Formula	Symmetry	Case	lab value	Functional	Remark	Result
NRhRuY4Zr	C2	spin-orbit: if heavy	-	r2SCAN meta-GGA	-	electrical resistivity of a square nanowire 8 nm wide at 300 K (r2SCAN, with any SOC correction) 167.8 uOhm cm
PtSnSb2	P-1	-	-	r2SCAN+rVV10	-	B0 95 GPa
CuNi5S4(11-1) surface	C2	no spin	-	GGA-PBEsol	-	surface formation energy 0.78 J/m2
N4TiZr2	Pnma	-	-	HSE06 hybrid DFT	-	net magnetization 0.00 μB per atom
calcium peroxide	Immm	-	-	HSE06 hybrid DFT	-	calculated electronic band gap 4.10 eV
N4SiSnZn2	Pmn2_1	-	-	r2SCAN meta-GGA	-	rigidity modulus 93 GPa; modulus of elasticity 237 GPa
Be2F8Li3Na	Ima2	-	-	r2SCAN meta-GGA	-	calculated electronic band gap 8.59 eV
NOTi3(11-26) surface	R-3	-	-	r2SCAN meta-GGA	-	surface formation energy 2.08 J/m2
CsCl-type LiAg	Pm-3m	spin-orbit: if heavy	-	phonons alone in r2SCAN, at 300 K	-	phonon-limited electrical resistivity at 300 K (r2SCAN, including any spin-orbit correction) 7.64 uOhm cm; conduction-electron mean free path at 300 K calculated with r2SCAN plus any correction for spin-orbit interaction 14.2 nm
Ni3GaGe2	P6/mmm	-	-	GGA-PBEsol	-	mean atomic volume 13.7 Å^3/atom
GaLaOSb	R-3m	temperature: 300	-	Boltzmann equation in PET-MAD, on a structure that the potential relaxed and DFT didn't	-	average lattice thermal conductivity at 300 K from the Boltzmann transport equation with a machine-learned potential 5.97 W/m·K; phonon thermal conductivity in the direction of highest conductivity at 300 K from Boltzmann transport calculations with an ML potential 6.33 W/m·K; lattice thermal conductivity along the least conductive direction at 300 K (BTE, machine-learned potential) 5.24 W/m·K; ratio of κL along the most conductive direction to that along the least conductive at 300 K (Boltzmann transport, ML interatomic potential) 1.21; mean lattice contribution to the thermal conductivity at 300 K with all elements monoisotopic (Boltzmann equation, machine-learnt potential) 5.99 W/m·K; average phonon linewidth-to-frequency ratio at 300 K from the Boltzmann transport equation with a machine-learned interatomic potential 1.96 %
YbS2	Pa-3	-	-	r2SCAN meta-GGA	-	B0 58 GPa
Cd2OSe(103) surface	I-42d	-	-	r2SCAN meta-GGA	-	surface formation energy 0.59 J/m2
silicon phosphide	Cm	-	SiP (Cmc21): volume 20.64 Å³/atom (293 K, diffraction)	r2SCAN meta-GGA	-	mean atomic volume 21.8 Å^3/atom
Na3Se7Zr4	C2/m	-	-	r2SCAN meta-GGA	-	rigidity modulus 30 GPa; modulus of elasticity 78 GPa
V5NiSi2	P-4m2	-	-	r2SCAN meta-GGA	-	net magnetization 0.13 μB per atom
NaNbTe2	P6_3/mmc	-	-	G₀W₀@r2SCAN	-	electron energy at the onset of rapid impact ionization from G0W0 2.5 eV; calculated G0W0 band gap used for the impact ionization rates 0.83 eV; G0W0 onset of fast hole-initiated impact ionisation 3.3 eV; one-shot GW lifetime of electrons 15 eV above the bottom of the conduction band 0.44 fs
TiW7	P4/mmm	-	-	r2SCAN meta-GGA	-	rigidity modulus 134 GPa; modulus of elasticity 347 GPa
silver aluminum oxide	R-3m	-	AgAlO2 (P63/mmc): volume 11.09 Å³/atom (diffraction)	a learned potential, at 300 K with vibrations, on a structure that the potential relaxed and DFT didn't	-	volume at 300 K from a machine-learned potential including vibrational effects 10.96 Å^3/atom
Cs12Cu5O24V6	C2/m	-	-	r2SCAN+U	the magnetic order is undecided	net magnetization 0.02 μB per atom
ordered CoGa0.25Al0.75	Im-3m	-	-	r2SCAN meta-GGA	-	mean atomic volume 11.4 Å^3/atom
layered LiCoO2	R-3m	-	volume 8.04 Å³/atom (298 K, diffraction)	r2SCAN meta-GGA	-	mean atomic volume 7.9 Å^3/atom
RhRu3Sc3Sn	R-3m	-	-	r2SCAN meta-GGA	-	mean atomic volume 16.2 Å^3/atom
CaCo2NiO6	Pnma	-	-	r2SCAN+rVV10	-	maximum local magnetic moment 0.86 μ_B; μ0M 0.00 T; energy of the lowest non-ferromagnetic order relative to the ferromagnetic state -6 meV per magnetic atom